Compound, Space group, Case, Functional, Result, observed
Hf₂CoNi₃Si₄, "Cm, No. 8", -, rSCAN, electronic DOS in a window of about ±0.2 eV centered on the Fermi energy 0.644 states/eV per atom, -
Sc2O3, C2/m, -, LDA, calculated minimum direct band gap 3.789 eV, Sc2O3 (Ia-3): band gap 6.3 eV
RbIn₂TiCl₆, "R3, No. 146", -0.75% equibiaxial strain in (0001), AM05, magnetic moment 0.1 Bohr magnetons per atom, -
Zn2Ni12CuAg, Cmmm, -, r²SCAN, magnetic moment 0.4 Bohr magnetons per atom, -
Ti₄WCu₃, "P4/mmm, No. 123", -, PBEsol+SOC, magnetic moment 0.3 Bohr magnetons per atom, -
Mn₂NiO₂F₅, "P1̄, No. 2", -, PBE+U, max. atomic spin moment m_s 3.890 μ_B, -
Co₅Ni, "Cmmm, No. 65", -, LDA, magnetic moment 1.4 Bohr magnetons per atom, -
SrTa₄O₁₁, "P6₃22, No. 182", uniaxially strained by +1% along [11̄00], MACE-MPA-0 (machine-learned potential), E_strain 0.356 meV per atom; applied uniaxial stress (σ > 0 for tension) 0.875 GPa, -